Computed values

| Crystal | Symmetry | System | Theory | Remark | Volume [Å³/atom] | experiment |
|---|---|---|---|---|---|---|
| InGaO3 | Cmc21 | +1.5% uniaxial strain along [100] | rVV10 | - | 12.9 | unstrained InGaO3 (P63/mmc): volume 11.42 Å³/atom (diffraction) |
| trigonal MgRbSbI$_{6}$ | P312 | - | vdW-DF-C09 | doubtful: it relaxed to a cell whose proportions differ from the given one's by over 8% | 42.6 | - |
| Ti2RhCuAl2 | P-6m2 | - | HSE06 | - | 14.6 | - |
| full-Heusler FeCo$_{2}$Si | - | -3.6% uniaxial strain parallel to [001] | PBEsol | - | 10.6 | - |
| Mo8Pd | I4/mmm | - | r2SCAN | - | 15.7 | - |
| trigonal In$_{2}$Sc$_{3}$GdN$_{6}$ | P3m1 | - | r2SCAN | - | 12.5 | - |
| Fe2Zn2OSe3 | C222 | - | r2SCAN | - | 19.2 | - |
| hexagonal AgPtMg$_{4}$Ge$_{2}$ | P$\bar{6}$m2 | - | PET-OMat-S (machine-learned potential) | - | 19.0 | - |
| CaTaN2 | R-3m | - | PBEsol | - | 11.8 | - |
| rhombohedral ZnSc$_{2}$O$_{4}$ | R3m | at p = 4 GPa | r2SCAN | - | 11.9 | - |
| LiGaS2 | I-42d | - | HSE06 | - | 20.0 | LiGaS2 (Pna21): volume 20.01 Å³/atom (diffraction) |
| trigonal ordered Si$_{0.5}$Ge$_{0.25}$Sn$_{0.25}$ | P3m1 | at p = 1.5 GPa | PBEsol | - | 23.3 | - |